DFT results

We ran SevenNet-l3i5 (machine-learned potential) on FeSn in Cmmm and found that its V/N is 18.0 Å³ per atom. Experiment gives FeSn (P6/mmm) a volume of 18.15 Å³/atom (diffraction).